Simulation summary

Task: estimate the BEEF-vdW result for Pt5Au in P4/mmm, no. 123 (+1.2% (001) biaxial strain).
Answer: volume per atom 16.4 Å^3/atom

Task: estimate the DFT (r2SCAN) result for InGa6As5Sb2 in Imm2, no. 44 (pressure: 3 GPa).
Answer: volume per atom 24.1 Å^3/atom

Task: estimate the vdW-DF3-opt1 result for zinc selenide.
Answer: volume per atom 22.5 Å^3/atom
Measurements on ZnSe (F-43m) find a volume of 22.55 Å³/atom (diffraction).

Task: estimate the hybrid DFT (HSE06) result for BaSr2Pb3S6 in C2/m, no. 12.
Answer: volume per atom 28.0 Å^3/atom

Q: What does DFT (PBEsol) give for K2PtCl6-type rubidium hexachlorotitanate?
A: The volume per atom is 26.9 Å^3/atom.
Experiment gives it a volume of 27.13 Å³/atom (diffraction).

Q: What does DFT (LDA) give for Hg2SeTe in R3m?
A: The volume per atom is 31.0 Å^3/atom.

Q: What does DFT (LDA) give for Zn4As2IBr in I-4, no. 82?
A: The volume per atom is 24.6 Å^3/atom.

Q: What does rSCAN give for ZrAgZn2 in Fm-3m, no. 225?
A: The volume per atom is 16.6 Å^3/atom.

Q: What does DFT (r2SCAN) give for In3Sb2 in P-3m1, no. 164?
A: The volume per atom is 31.1 Å^3/atom.

Task: estimate the DFT (LDA) result for TiWC in P31m, no. 157.
Answer: volume per atom 12.0 Å^3/atom

Q: What does HISS+SOC give for FrK3I4 in Cmmm, no. 65?
A: The volume per atom is 49.3 Å^3/atom.

Q: What does MS1 give for TiMo2TaSi4 in Pmm2, no. 25 (ε_[010] = +3%, uniaxial)?
A: The volume per atom is 14.9 Å^3/atom.